Computed values

Q: What does HSE give for MgZnO2 (P3m1) (+3% uniaxial strain along [11-20])?
A: The theoretical smallest direct gap is 3.437 eV.
As measured, MgZnO2 (alloy, P63mc) has a band gap of 4.5 eV (film).

Task: estimate the GFN1-xTB (tight binding) result for rock salt GaAs (Fm-3m).
Answer: longitudinal speed of sound in a polycrystal 3.929 km/s, transverse speed of sound in a polycrystal 1.806 km/s and elastic Debye temperature 224.4 K
As measured, GaAs (F-43m) has a longitudinal speed of sound of 5.09 km/s (298 K) and a transverse speed of sound of 3.35 km/s (single crystal, 300 K, piezoelectrically active shear mode). As measured, GaAs (zincblende, F-43m) has a Debye temperature of 345 K (0 K, from elastic constants).

Q: What does HSE give for Pb3Sn3S2Se4 (P-3m1)?
A: The theoretical band gap is 0.2 eV.

Q: What does GGA-PBEsol give for Y2Si2O7 (P21/m) (-0.5% isotropic strain within the (010) plane)?
A: The energy relative to the unstrained cell is 0.432 meV/atom and the mean in-plane stress, positive in tension is -0.858 GPa.

Task: estimate the LDA (VWN) result for TaNb3N4 (C2/c).
Answer: density of states within about 0.4 eV of the Fermi level 0.212 states/eV per atom

Q: What does AM05 give for Mo3Co4Sn2 (P-3m1)?
A: The density of states within about 0.2 eV of the Fermi level is 1.234 states/eV per atom, the spin polarisation near the Fermi level is -31.01 % and the largest spin moment on one atom is 1.339 μB.

Task: estimate the LDA result for As2SSe2 (R-3m) (at 4 GPa).
Answer: theoretical band gap 0.0 eV
In the lab, As2SSe2 (amorphous) at ambient pressure shows an optical gap of 1.94 eV.

Task: estimate the r²SCAN result for IrRhIn4 (P4/mmm).
Answer: volume 21 Å³ per atom

Task: estimate the vdW-DF-C09 result for Cs6GaBAs4 (C2).
Answer: mean electron mass 0.32 electron masses

Task: estimate the HSE result for GaAl3BP5 (R3m) (+0.5% isotropic strain within the (10-10) plane).
Answer: theoretical band gap 1.8 eV

Task: estimate the GGA-PBEsol result for chalcopyrite CuGaTe2 (uniaxial [110] strain of +1%).
Answer: hole mass (harmonic mean over directions) 0.094 m_e, energy relative to the unstrained cell 0.603 meV/atom and uniaxial stress, positive in tension 0.720 GPa
Measurements on CuGaTe2 (I-42d) find a hole mass of 0.65 m_e (powder, doped, 300 K, density-of-states mass from measured Seebeck and Hall data).

Q: What does BEEF-vdW give for Ag2GeSSe2 (Cmc21)?
A: The median energy of the optical transitions is 3.163 eV.

Task: estimate the r²SCAN result for Cs2KMoBr6 (Fm-3m).
Answer: mean electron mass 0.75 electron masses

Task: estimate the PET-OMat-S (machine-learned potential) result for Ge3Sn2Se2Te3 (C2/m).
Answer: lowest optical phonon at the zone centre (negative if imaginary) -90.78 cm⁻¹

Q: What does HSE give for InAlAs2 (P3m1) (-2% biaxial strain in the (11-20) plane) (remark: without LO-TO splitting)?
A: The top optical phonon is 365 cm⁻¹.

Q: What does r²SCAN give for Sb6TeSe3 (Pm) (+2.4% isotropic strain within the (100) plane)?
A: The density of states within about 0.2 eV of the Fermi level is 0.382 states/eV per atom, the energy relative to the unstrained cell is 6.177 meV/atom and the mean in-plane stress, positive in tension is 1.395 GPa.